First-principles data

r²SCAN gives Ti$_{4}$CdMg$_{3}$N$_{8}$ (P1, no. 1) an E$_{f}$ of -1.37 eV per atom. LAK predicts that PdPt$_{7}$ (Fm$\bar{3}$m, no. 225) (+2.25% (001) biaxial strain, out-of-plane dimension fixed) has a density of states within about 0.2 eV of the Fermi energy of 1.944 states/eV per atom. PBEsol gives Pd$_{2}$Ti$_{2}$ZrHf (I4/mmm, no. 139) (I4/mmm configuration, 80% heteroatomic pairs) a density of states within about 0.4 eV of the Fermi energy of 0.761 states/eV per atom and an energy relative to the I4/mmm ordering with 100% unlike pairs of 0.124 meV atom⁻¹. PET-OMat-S (machine-learned potential) predicts that paramontroseite VO$_{2}$ (Pnma, no. 62) (-2% [001] uniaxial strain) (remark: doubtful: it relaxed to a cell whose proportions differ from the given one's by over 8%) has a mean atomic volume of 11.2 Å³/atom. In experiments on unstrained VO2 (Pnma), the volume is 11.21 Å³/atom (diffraction). PET-OMAD-S (machine-learned potential) gives TaHf (Pm$\bar{3}$m, no. 221) (biaxial ε$_{∥}$ = -2.25%, (001) plane) (remark: without LO-TO splitting) a highest Γ-point phonon frequency of 144 cm^-1. PET-MAD-S 1.6 (machine-learned potential) gives Bi$_{4}$Ta$_{3}$Hf$_{2}$ (Cm, no. 8) a Hill shear modulus of 36.40 GPa, a Hill Young's modulus E$_{H}$ of 93.64 GPa, a polycrystalline Poisson's ratio ν (Hill average) of 0.286, a polycrystalline longitudinal elastic wave velocity v$_{l}$ of 3.007 km s⁻¹, a transverse acoustic velocity v$_{T}$ in polycrystalline form of 1.646 km s⁻¹ and an elastic Debye temperature θ$_{D}$ of 189.8 K. PBEsol predicts that Al$_{3}$Se$_{2}$S (C2/m, no. 12) (ordered variant in C2/m) has an E$_{f}$ of -0.48 eV per atom. WC predicts that MgTe (P4$_{2}$/mnm, no. 136) has an E$_{onset}$ (α = 10 μm⁻¹) of 3.319 eV, a spectral reflectance at 589 nm of 20.77 %, a real part of the complex refractive index at 589 nm of 2.675, a 589 nm extinction coefficient of 0.000, a real part of the complex refractive index at 193 nm of 1.445 and a 193 nm extinction coefficient of 2.315. PET-MAD-S 1.6 (machine-learned potential) gives LiPtSr$_{2}$ (R3m, no. 160) a Hill shear modulus of 11.87 GPa, a Hill Young's modulus E$_{H}$ of 30.48 GPa, a C$_{11}$ of 49.34 GPa, a C$_{12}$ of 19.11 GPa, a C$_{13}$ of 10.74 GPa and a C$_{33}$ of 36.49 GPa. HSE06@PBE gives AlLiC (P6$_{3}$/mmc, no. 194) a theoretical band gap of 2.67 eV. vdW-DF2 predicts that MnPd5Ni6 (Pmm2) has a density of states within about 0.4 eV of the Fermi energy of 1.547 states/eV per atom, a spin polarization around the Fermi energy of -32.75 % and a largest single-site spin moment (m$_{max}$) of 3.175 μB. OFR2 predicts that Pb$_{2}$Ru (P4/mmm, no. 123) has a mean atomic volume of 23.3 Å³/atom.